{"formula": "Al₃Ti", "sg": "Fmmm, #69", "xc": "PET-OMAD-S (machine-learned potential)", "incompressibility [GPa]": 100, "lab value": "Al3Ti (I4/mmm): bulk modulus 97 GPa (ultrasonic pulse echo)"}
{"formula": "rocksalt BaSe", "case": "biaxial ε_∥ = -0.5%, (001) plane", "xc": "DFT (PBEsol)", "incompressibility [GPa]": 42, "lab value": "unstrained BaSe (Fm-3m): bulk modulus 43.4 GPa"}
{"formula": "B2 AgSc", "sg": "Pm3̄m, #221", "xc": "DFT (PBE)", "incompressibility [GPa]": 81}
{"formula": "Na₂O", "sg": "Fm3̄m, #225", "xc": "DFT (PBE)", "incompressibility [GPa]": 46, "lab value": "bulk modulus 55.6 GPa (synchrotron powder X-ray diffraction in a diamond anvil cell)"}
{"formula": "PbCa₃Te₄", "sg": "Pm3̄m, #221", "xc": "DFT (PBEsol)", "incompressibility [GPa]": 41}
{"formula": "InCl", "sg": "Cmcm, #63", "xc": "PET-OMAD-S (machine-learned potential)", "incompressibility [GPa]": 22}
{"formula": "B2 MgY", "sg": "Pm3̄m, #221", "xc": "PET-OMAD-S (machine-learned potential)", "incompressibility [GPa]": 41, "lab value": "bulk modulus 42 GPa (Voigt average from measured stiffnesses)"}
{"formula": "GaLiGe", "sg": "F4̄3m, #216", "xc": "DFT (PBEsol)", "incompressibility [GPa]": 55}
{"formula": "Li2CN2", "sg": "I4/mmm", "xc": "DFT (PBEsol)", "incompressibility [GPa]": 52}
{"formula": "L12 Cu₃Pt", "case": "under 4.5 GPa pressure", "xc": "DFT (PBEsol)", "incompressibility [GPa]": 219}
{"formula": "BeCdSSe", "sg": "P3m1, #156", "xc": "MACE-MPA-0+D3(BJ) (machine-learned potential)", "incompressibility [GPa]": 66}
{"formula": "CdCaC₂O₆", "sg": "R3̄, #148", "xc": "DFT (PBEsol)", "incompressibility [GPa]": 91}